DFT results

At the PBEsol level, MnFe2Pd2Ni7 (space group P4mm, #99) shows a volume per atom of 11.5 Å³ per atom.
At the HSE06 level, MgCdNF (space group P3m1) (at 1.5 GPa) shows a computed min. direct gap of 0.251 eV.
At the PBE level, Ga5AlP4As2 (space group P3m1) (-1.6% uniaxial strain along [11-20]) shows an a-axis length of 3.946 Å, a c lattice constant of 19.67 Å, a ρ_calc of 4.107 g/cm3, an average nearest-neighbor distance of 2.367 Å, a minimum distance from Al to its nearest neighbors of 2.408 Å and a largest Al–ligand distance in the first coordination shell of 2.533 Å.
According to r2SCAN, TaNbCN (space group P-6) (+2% uniaxial strain along [0001], other dimensions held) has a density of states N(E) averaged over approximately EF ± 0.4 eV of 0.323 states/eV per atom.
According to PBEsol, a 2D slab of ZrSnTe4 has a density of states N(E) averaged over approximately EF ± 0.2 eV of 0.350 states/eV per atom.
At the RPBE level, GeTe (germanium telluride) (space group F-43m, #216) shows a volume per atom of 40.3 Å³ per atom. In experiments on GeTe (Fm-3m), the volume is 27.27 Å³/atom (diffraction).
At the PBE level, Ga2AlP3 (space group I-4m2, #119) (in the unit cell of Ga2AlAs3) shows a bulk modulus B of 42 GPa.
According to PBEsol, MnFe2Pd3Ni6 (space group Pmm2) (+0.8% biaxial strain in the (001) plane) has a volume per atom of 12.0 Å³ per atom.
At the PBE level, TaWN2 (space group Pmm2, #25) ((010) in-plane biaxial strain of +1%) shows a volume per atom of 10.8 Å³ per atom.
At the LDA level, Pb4SSe2Te (space group R3m, #160) ((0001) in-plane biaxial strain of -0.5%) shows a computed band gap of 0.35 eV.
At the r2SCAN level, GaAlAsSb (space group P3m1, #156) (remark: doubtful: it includes the strain energy of another functional's geometry) shows a formation energy of -0.31 eV/atom.
At the rSCAN level, CsRbI2 (space group P4/mmm, #123) (remark: doubtful) shows a direction-averaged hole mass mh (harmonic mean) of 1.167 m_0.
At the PBEsol level, SrCaTi2O6 (space group I-42m) (remark: doubtful) shows a direction-averaged hole mass mh (harmonic mean) of 1.843 m_0.
According to PBEsol, Nb3Mo3C4 (space group P4mm, #99) has a computed band gap of 0.00 eV.
At the LDA level, delta-tungsten mononitride ((0001) in-plane biaxial strain of +2%) shows a volume per atom of 10.1 Å³ per atom. In experiments on unstrained WN (P-6m2), the volume is 10.23 Å³/atom (diffraction).
At the PBE level, Cs6OCl4 (space group R-3c, #167) ((0001) in-plane biaxial strain of -1%) shows a strain perpendicular to the (0001) plane of 0.566 %.